{"formula": "RbO₃I", "sg": "R3m", "xc": "DFT (r2SCAN)", "average volume per atom [Å³ per atom]": 18.6, "experiment": "RbO3I (Pm-3m): volume 18.47 Å³/atom (diffraction)"}
{"formula": "C15 SrIr₂", "xc": "DFT (LDA)", "average volume per atom [Å³ per atom]": 18.2}
{"formula": "alpha-quartz silica", "xc": "PET-OMat-S+D3(BJ) (machine-learned potential)", "average volume per atom [Å³ per atom]": 12.6, "experiment": "volume 12.58 Å³/atom (diffraction)"}
{"formula": "half-Heusler lithium zinc phosphide", "case": "-1% strain applied along the [001] axis", "xc": "PET-MAD-S 1.6 (machine-learned potential)", "average volume per atom [Å³ per atom]": 15.4, "experiment": "unstrained LiZnP (F-43m): volume 16.08 Å³/atom (diffraction)"}
{"formula": "potassium tetrabromopalladate(II)", "sg": "P4/mmm", "xc": "DFT (LDA)", "average volume per atom [Å³ per atom]": 29.9, "experiment": "volume 33.79 Å³/atom (diffraction)"}
{"formula": "hcp Cd", "sg": "P63/mmc", "case": "at 3 GPa", "xc": "DFT-PBEsol", "average volume per atom [Å³ per atom]": 20.2, "experiment": "Cd (P63/mmc) at ambient pressure: volume 21.59 Å³/atom (diffraction)"}
{"formula": "K2CaC2O6", "sg": "R-3m", "xc": "DFT-PBEsol", "average volume per atom [Å³ per atom]": 13.7, "experiment": "volume 13.83 Å³/atom (diffraction)"}
{"formula": "TlGaPAs", "sg": "R3m", "xc": "DFT-PBEsol", "average volume per atom [Å³ per atom]": 24.8}
{"formula": "B2 ZrRu", "xc": "DFT-PBEsol", "average volume per atom [Å³ per atom]": 16.9, "experiment": "volume 17.21 Å³/atom (diffraction)"}
{"formula": "LuNi₂ Laves phase", "sg": "Fd3̄m", "xc": "DFT-PBE", "average volume per atom [Å³ per atom]": 14.9, "experiment": "volume 14.69 Å³/atom (diffraction)"}
{"formula": "zircon-type LuPO4", "sg": "I41/amd", "xc": "PET-OMAD-S (machine-learned potential)", "average volume per atom [Å³ per atom]": 11.7, "experiment": "volume 11.45 Å³/atom (diffraction)"}
{"formula": "wurtzite cadmium selenide", "sg": "P6₃mc", "xc": "AM05", "average volume per atom [Å³ per atom]": 28.6, "experiment": "volume 28.05 Å³/atom (diffraction)"}
{"formula": "lead magnesium tungstate", "sg": "Fm3̄m", "xc": "DFT (LDA)", "average volume per atom [Å³ per atom]": 12.2, "experiment": "Pb2MgWO6 (Pnma): volume 12.90 Å³/atom (diffraction)"}
{"formula": "AlScIn₂N₄", "sg": "R3̄m", "xc": "DFT-PBEsol", "average volume per atom [Å³ per atom]": 11.2}
{"formula": "WCSi", "sg": "I4mm", "xc": "revPBE", "average volume per atom [Å³ per atom]": 12.5}
{"formula": "L12 scandium trialuminide", "sg": "Pm3̄m", "case": "+0.8% (111) biaxial strain", "xc": "PET-OMat-S (machine-learned potential)", "average volume per atom [Å³ per atom]": 17.5}
{"formula": "ZB indium phosphide", "case": "pressure: 4 GPa", "xc": "Vashishta (force field)", "average volume per atom [Å³ per atom]": 24.1, "experiment": "InP (F-43m) at ambient pressure: volume 25.27 Å³/atom (diffraction)"}
{"formula": "wurtzite zinc sulfide", "sg": "P6₃mc", "case": "-1% strain applied along the [0001] axis", "xc": "Stillinger-Weber (force field)", "average volume per atom [Å³ per atom]": 19.7, "experiment": "unstrained ZnS (P63mc): volume 19.81 Å³/atom (diffraction)"}
{"formula": "ceria (CeO2)", "sg": "Fm-3m", "case": "at 6 GPa", "xc": "DFT (LDA)", "average volume per atom [Å³ per atom]": 12.5, "experiment": "CeO2 (Fm-3m) at ambient pressure: volume 13.20 Å³/atom (diffraction)"}
{"formula": "zinc blende aluminum phosphide", "sg": "F4̄3m", "xc": "DFT-PBE", "average volume per atom [Å³ per atom]": 20.9}
{"formula": "fluorite-type PtAl2", "sg": "Fm-3m", "xc": "revPBE", "average volume per atom [Å³ per atom]": 17.8, "experiment": "volume 17.20 Å³/atom (diffraction)"}
{"formula": "cubic lithium antimonide", "case": "+0.8% (001) biaxial strain", "xc": "DFT (r2SCAN)", "average volume per atom [Å³ per atom]": 17.6, "experiment": "unstrained Li3Sb (Fm-3m): volume 17.64 Å³/atom (diffraction)"}
{"formula": "TiAl₂", "sg": "P3̄m1", "xc": "DFT-PBEsol", "average volume per atom [Å³ per atom]": 16.3, "experiment": "TiAl2 (Cmmm): volume 16.09 Å³/atom (diffraction)"}
{"formula": "tetragonal lead titanate", "xc": "DFT (r2SCAN)", "average volume per atom [Å³ per atom]": 13.0, "experiment": "volume 12.63 Å³/atom (diffraction)"}